Computed values

cubic antiperovskite Ca$_3$NSb (+2.4% [001] uniaxial strain) was studied in GGA-PBEsol, where its incompressibility equals 58 GPa.
magnesium oxide (ε$_{biax}$ = -1.5% in the (001) plane, all other strains zero) was studied in GGA-PBEsol, where its calculated direct gap E$_g$,dir equals 4.908 eV. When unstrained MgO (Fm-3m) is measured, the band gap is 7.8 eV.
Within PET-OMAD-S (machine-learned potential), infinite-layer CaCuO$_2$ (at 10 gigapascals) (remark: without LO-TO splitting) is found to have a highest phonon wavenumber at q = 0 (without LO–TO splitting) of 650 cm^-1. Experimentally, CaCuO2 (infinite-layer, P4/mmm) has a highest zone-centre phonon of 573 cm⁻¹ (film, 300 K, infrared reflectivity).
Within r²SCAN, SiSn (space group P$\bar{6}$m2, hexagonal) ((0001) plane strained biaxially by -2.4%) is found to have a lattice parameter a of 4.130 Å, a c lattice constant of 7.052 Å, a density of 4.679 g/cm^3, an avg. NN distance r$_{NN}$ of 2.460 Å, a shortest Si nearest-neighbour distance of 2.358 Å and a longest center-to-vertex distance in the Si coordination polyhedron of 2.561 Å.